DFT results

ordered Ge0.2Si0.8 [Cm], +0.5% biaxial strain parallel to (100) by PBE0@PBE → computed band gap 1.67 eV [observed: Ge0.2Si0.8 (alloy, amorphous): optical gap = 1.62 eV (film, hydrogenated (a-Si1-xGex:H), glow discharge)]
PbFI [P4/nmm] by r²SCAN (remark: doubtful) → density 7.094 g/cm³, lattice constant c 9.292 Å [observed: a = 4.237, c = 8.8 Å (single crystal, single-crystal diffraction)]
Co3Pd2 [I4/mmm], no spin by GGA-PBEsol → density of states within about 0.4 eV of the Fermi level 2.348 states/eV per atom
Cd3Zn3C2Se2 [Cmm2] by GGA-PBEsol (remark: doubtful: it includes the strain energy of another functional's geometry) → formation energy 0.39 eV/atom
wurtzite AlN [P63mc], +0.8% uniaxial strain along [11-20] by GGA-PBE → mean electronic relative permittivity 4.530 [observed: unstrained AlN (P63mc): electronic permittivity = 4.6]
Ga5AlP6 [Cm], -1% uniaxial strain parallel to [010] by GGA-PBE → lattice constant a 12.92 Å, lattice constant b 3.855 Å, lattice constant c 11.05 Å, density 3.748 g/cm³, mean distance to the nearest neighbour 2.375 Å, shortest distance from P to its first shell of neighbours 2.372 Å
Pb4Sb2S5Te2 [R-3m], -2.4% uniaxial strain parallel to [1-100] by r²SCAN → computed smallest direct gap 0.462 eV
Ti4TeO3 [P-6m2] by SevenNet-0 (machine-learned potential) → bulk modulus 163 GPa
ordered Al0.25Ga0.75Sb0.25P0.75 [R3m] by DFT-LDA → electron effective mass 0.12 m_e
Mn3CuZn4 [Im-3m] by GGA-PBEsol → volume 12.7 Å³/atom
CrNbTe4, nanosheet, +4% in-plane biaxial strain by MACE-MPA-0 (machine-learned potential) → energy relative to the unstrained cell 15.96 meV/atom, mean in-plane stress, positive in tension 1.433 N/m
Ti2CO [R-3m], -2% biaxial strain parallel to (11-20) by GGA-PBEsol → strain normal to the (11-20) plane 1.322 %